{"formula": "CaBe₃O₄", "sg": "No. 121", "xc": "PBEsol+U", "volume per atom [A^3/atom]": 9}
{"formula": "PdCo₃", "sg": "No. 166", "xc": "PET-OMat-S (machine-learned potential)", "volume per atom [A^3/atom]": 12}
{"formula": "ZnHg₂Te₃", "sg": "No. 5", "case": "(100) in-plane biaxial strain of -2%", "xc": "DFT-PBE", "volume per atom [A^3/atom]": 31}
{"formula": "VTaLi₂O₆", "sg": "No. 146", "xc": "PET-OMat-S (machine-learned potential)", "volume per atom [A^3/atom]": 10}
{"formula": "beta-tridymite SiO2", "sg": "P63/mmc", "case": "+2% biaxial strain in the (0001) plane", "xc": "non-SCC DFTB (tight binding)", "volume per atom [A^3/atom]": 17, "lab value": "unstrained SiO2 (P63/mmc): volume = 15.23 Å³/atom (diffraction)"}
{"formula": "SnAg₂Au₃", "sg": "No. 12", "case": "(001) in-plane biaxial strain of +2.4%", "xc": "DFT (LDA)", "volume per atom [A^3/atom]": 18}
{"formula": "Na2H2OS", "sg": "Pm", "case": "+1.6% uniaxial strain along [001]", "xc": "DFT-PBEsol", "volume per atom [A^3/atom]": 14}
{"formula": "As", "sg": "No. 221", "xc": "MACE-MPA-0 (machine-learned potential)", "volume per atom [A^3/atom]": 20, "lab value": "As (R-3m): volume = 21.33 Å³/atom (78 K, diffraction)"}
{"formula": "Pb₂SeTe", "sg": "No. 6", "case": "(010) in-plane biaxial strain of -1.5%", "xc": "DFT-PBE", "volume per atom [A^3/atom]": 32}
{"formula": "GaAlLa₂O₆", "sg": "No. 148", "case": "5 GPa", "xc": "DFT-PBE", "volume per atom [A^3/atom]": 11}
{"formula": "NbNaO₃", "sg": "No. 160", "xc": "SevenNet-0 (machine-learned potential)", "volume per atom [A^3/atom]": 13, "lab value": "NbNaO3 (Pbcm): volume = 11.88 Å³/atom (diffraction)"}
{"formula": "L12 MnNi₃", "sg": "No. 221", "xc": "DFT-r2SCAN", "volume per atom [A^3/atom]": 11, "lab value": "volume = 11.60 Å³/atom (diffraction)"}
{"formula": "Ti₅PbBa₄O₁₅", "sg": "No. 123", "xc": "DFT-r2SCAN", "volume per atom [A^3/atom]": 13}
{"formula": "Ga₂In₂P₃As", "sg": "No. 160", "case": "+2% [0001] uniaxial strain", "xc": "DFT-PBEsol", "volume per atom [A^3/atom]": 24}
{"formula": "CsKSnF6", "sg": "P3m1", "xc": "DFT-PBEsol", "volume per atom [A^3/atom]": 18}
{"formula": "Y₂LiNaS₄", "sg": "No. 2", "case": "C2/m site ordering", "xc": "DFT-PBEsol", "remark": "doubtful: it relaxed to a cell whose proportions differ from the given one's by over 8%", "volume per atom [A^3/atom]": 21}
{"formula": "ZnNiLa₂Sb₄", "sg": "No. 115", "case": "2 GPa", "xc": "DFT-PBEsol", "volume per atom [A^3/atom]": 23}
{"formula": "In₂CdGeO₆", "sg": "No. 187", "case": "10 GPa", "xc": "DFT-PBE", "volume per atom [A^3/atom]": 13}
{"formula": "AlY₂BN₄", "sg": "No. 8", "case": "7.5 GPa", "xc": "MACE-MPA-0 (machine-learned potential)", "volume per atom [A^3/atom]": 13}
{"formula": "Y₃LaO₆", "sg": "No. 8", "xc": "MACE-MPA-0 (machine-learned potential)", "volume per atom [A^3/atom]": 15}
{"formula": "Sb3AsSe3", "sg": "R3m", "case": "+2.4% uniaxial strain along [1-100]", "xc": "DFT (LDA)", "volume per atom [A^3/atom]": 28}
{"formula": "GaInSe₂", "sg": "No. 164", "xc": "PET-OMAD-S+D3(BJ) (machine-learned potential)", "volume per atom [A^3/atom]": 25}
{"formula": "SnMoN₂", "sg": "No. 166", "case": "7.5 GPa", "xc": "r²SCAN+rVV10", "volume per atom [A^3/atom]": 12}
{"formula": "Pd", "sg": "Fm-3m", "xc": "SCAN", "volume per atom [A^3/atom]": 15, "lab value": "volume = 14.71 Å³/atom (diffraction)"}
{"formula": "SrPbTi2O6", "sg": "I-42m", "xc": "MACE-MPA-0 (machine-learned potential)", "volume per atom [A^3/atom]": 12}
{"formula": "tetragonal CsO2", "sg": "I4/mmm", "case": "at 6 GPa", "xc": "DFT-PBEsol", "volume per atom [A^3/atom]": 19, "lab value": "CsO2 (I4/mmm) at ambient pressure: volume = 24.55 Å³/atom (diffraction)"}
{"formula": "V4GeSi7", "sg": "C2", "xc": "PET-OMat-S (machine-learned potential)", "volume per atom [A^3/atom]": 13}
{"formula": "Ag₄LiSb₂", "sg": "No. 166", "xc": "DFT-PBE", "volume per atom [A^3/atom]": 21}
{"formula": "EuTe", "sg": "No. 225", "case": "+1% [111] uniaxial strain", "xc": "PET-OMat-S (machine-learned potential)", "volume per atom [A^3/atom]": 35, "lab value": "unstrained EuTe (Fm-3m): volume = 35.68 Å³/atom (diffraction)"}
{"formula": "α-MgCl2", "sg": "R-3m", "xc": "DFT (LDA)", "volume per atom [A^3/atom]": 21, "lab value": "volume = 21.88 Å³/atom (diffraction)"}
{"formula": "cubic CdRbCl₃", "sg": "No. 221", "xc": "vdW-DF-C09", "volume per atom [A^3/atom]": 28, "lab value": "CdRbCl3 (Pnma): volume = 26.90 Å³/atom (diffraction)"}
{"formula": "AgCu4", "sg": "C2/m", "case": "+1% biaxial strain in the (100) plane", "xc": "EAM (force field)", "volume per atom [A^3/atom]": 13}